Formula  Space group  System  Theory  Mean atomic volume [Å³/atom]  measured
delta-tungsten mononitride  P-6m2  -  CHGNet 0.3.0 (machine-learned potential)  10.4  volume = 10.23 Å³/atom (diffraction)
WNbS2Te2  P-6m2  -  PBE+D3(BJ)  20.9  -
Sc2GaAlO6  Cm  -1% uniaxial strain along [010]  MACE-MPA-0 (machine-learned potential)  11.3  -
MoZr5N6  P-6m2  -  r2SCAN meta-GGA  11.7  -